According to HISS, Al3Pd4 in Immm, #71 has an average DOS within approximately ±0.4 eV of the Fermi level of 0.281 states/eV per atom.
At the LAK level, GeSi9Sn2 in P3m1, #156 shows an average DOS within approximately ±0.4 eV of the Fermi level of 0.081 states/eV per atom.
At the r²SCAN level, Sc2MnNiAu8 in I4/mmm shows an average DOS within approximately ±0.4 eV of the Fermi level of 0.448 states/eV per atom, a spin polarisation of the electronic states near the Fermi level of -21.20 % and a largest atomic spin magnetic moment of 4.319 μ_B.
At the optPBE-vdW level, GeNiSn in F-43m, #216 (remark: doubtful) shows an average DOS within approximately ±0.4 eV of the Fermi level of 0.423 states/eV per atom.
At the r²SCAN level, AlAsGa2N2 in P3m1, #156 (P = 6 GPa) shows an average DOS within approximately ±0.4 eV of the Fermi level of 0.107 states/eV per atom.
At the HSEsol+SOC level, InNb4Pd in P2/m, #10 shows an average DOS within approximately ±0.4 eV of the Fermi level of 0.477 states/eV per atom.
At the PBEsol+SOC level, Mn2Si2Y in Fmmm, #69 shows an average DOS within approximately ±0.4 eV of the Fermi level of 0.632 states/eV per atom, a largest atomic spin magnetic moment of 1.939 μ_B and a magnitude of the largest atomic orbital magnetic moment of 0.026 μ_B. Experimentally, Mn2Si2Y (I4/mmm) has an ordered moment of 2.4 μB (for Mn, 80 K, neutron powder diffraction).
According to LDA, InBi in F-43m has an average DOS within approximately ±0.4 eV of the Fermi level of 0.114 states/eV per atom.